{"compound": "SnSi2", "space_group": "P3m1", "method": "DFT (PBE)", "E_form [eV atom⁻¹]": 0.16}
{"compound": "SrPt2", "space_group": "Fd-3m", "method": "r2SCAN+rVV10", "density of states N(E) averaged over approximately E_F ± 0.4 eV [states/eV per atom]": 0.533}
{"compound": "Cu3Ir", "space_group": "Pm-3m", "method": "DFT (PBEsol)", "density of states N(E) averaged over approximately E_F ± 0.4 eV [states/eV per atom]": 0.746, "G_VRH [GPa]": 66.18, "modulus of elasticity (Hill average) [GPa]": 180.2, "Γ-point frequency of the computational cell's topmost phonon branch [cm⁻¹]": 249.9, "Drude plasma energy ħω_p averaged over directions [eV]": 5.217, "bulk resistivity × MFP, directional mean [10⁻¹⁶ Ω m²]": 7.987}
{"compound": "galena (lead sulphide)", "method": "DFT (PBE)", "cell length a [Å]": 6.003, "theoretical density [g/cc]": 7.346, "⟨d_NN⟩ [Å]": 3.002, "shortest interatomic distance [Å]": 3.002, "experimental value": "a = 5.97 Å (rock salt, 298 K), density = 7.5 g/cm³ (300 K)"}
{"compound": "AgHg3Li12", "space_group": "Pm-3m", "method": "SevenNet-l3i5 (machine-learned potential)", "E_form [eV atom⁻¹]": -0.25}
{"compound": "Sb4S3Te3", "space_group": "P-1", "system": "neutral Sb vacancy (6-fold site), 30-atom cell, from the pure elements", "method": "MACE-MPA-0+D3(BJ) (machine-learned potential)", "E_form [eV]": 0.88}
{"compound": "elemental silver (Ag)", "method": "r2SCAN+rVV10", "density of states N(E) averaged over approximately E_F ± 0.4 eV [states/eV per atom]": 0.292, "Drude plasma energy ħω_p averaged over directions [eV]": 9.384, "bulk resistivity × MFP, directional mean [10⁻¹⁶ Ω m²]": 8.422, "experimental value": "plasma energy = 9 eV (approximate, Drude plasma energy)"}
{"compound": "In2AlAs3", "space_group": "I-4m2", "system": "neutral In vacancy (V_In), 30-atom cell, from the pure elements", "method": "PBE+D3(BJ)", "remark": "doubtful: it includes the strain energy of another functional's geometry", "E_form [eV]": 3.56}
{"compound": "(10-10) ordered In0.5Ga0.5AlO3 surface", "space_group": "P-3m1", "system": "11.0 Å film", "method": "PBE+D3(BJ)", "theoretical lowest direct bandgap [eV]": 1.719}
{"compound": "TiVWN3", "space_group": "Amm2", "method": "DFT (PBE)", "V/N [Å³ per atom]": 9.6}
{"compound": "chalcopyrite BeSnAs2", "space_group": "I-42d", "system": "neutral Be vacancy (V_Be), 32-atom cell", "method": "DFT (r2SCAN)", "mean outward NN displacement Δr around the defect [Å]": -0.084, "largest displacement of a host atom [Å]": 0.088}
{"compound": "CdHgSeTe", "space_group": "P3m1", "method": "SevenNet-l3i5 (machine-learned potential)", "E_form [eV atom⁻¹]": -0.34}
{"compound": "wurtzite GaP", "space_group": "P63mc", "system": "(10-10) surface, 13.3 Å film", "method": "DFT (PBE)", "remark": "doubtful: it includes the strain energy of another functional's geometry", "E_surf [J/m^2]": 0.63, "experimental value": "GaP (F-43m): surface energy = 0.94 J/m² ((110) face, fracture energy, fracture experiments)"}
{"compound": "NbSiC2", "space_group": "Pm", "method": "SCAN", "density of states N(E) averaged over approximately E_F ± 0.4 eV [states/eV per atom]": 0.284}
{"compound": "vanadium dioxide (VO2)", "system": "slab model of the (100) surface, about 11 Å thick, with Se for the outermost O", "method": "DFT (PBEsol)", "workfunction [eV]": 5.14}
{"compound": "GaAl2N3", "space_group": "P-3m1", "method": "HSE06@PBE", "theoretical E_gap [eV]": 4.21, "experimental value": "GaAl2N3 (alloy, P63mc): band gap = 4.87 eV (film, optical transmittance and reflectance)"}